{"formula": "Y4Se3SCl4", "sg": "Fmm2", "case": "+1.5% shear strain between [100] and [001]", "xc": "r2SCAN+D3(BJ)", "mean NN distance [Å]": 2.704, "shortest Y nearest-neighbour distance [Å]": 2.653, "largest Y–ligand distance in the first coordination shell [Å]": 2.867}
{"formula": "PdNiAuIn", "sg": "Pmmm, #47", "case": "-3% isotropic strain within the (001) plane", "xc": "OFR2", "atomic volume [Å^3/atom]": 15}
{"formula": "TeO3", "sg": "R-3c", "case": "at 4 GPa", "xc": "HSE06", "theoretical band-gap energy [eV]": 3.1, "observed": "TeO3 (R-3c) at ambient pressure: band gap = 3.1 eV (reanalysis of a published diffuse reflectance spectrum)"}
{"formula": "NaSr2AcTeSe3", "sg": "Pm, #6", "xc": "MACE-MPA-0 (machine-learned potential)", "bulk modulus [GPa]": 36}
{"formula": "Be3Cd3SeTe5", "sg": "P3m1, #156", "xc": "PBEsol", "electron band mass [m0]": 0.18}
{"formula": "Ba2Cd6BiSb", "sg": "Amm2, #38", "xc": "r2SCAN", "atomic volume [Å^3/atom]": 30}
{"formula": "KLaTe2", "sg": "R-3m", "xc": "optB88-vdW", "formation energy from the elements [eV/atom]": -1.6}
{"formula": "Ag2TeI6", "sg": "P-31m", "xc": "DD-RSH-CAM", "theoretical band-gap energy [eV]": 2.5}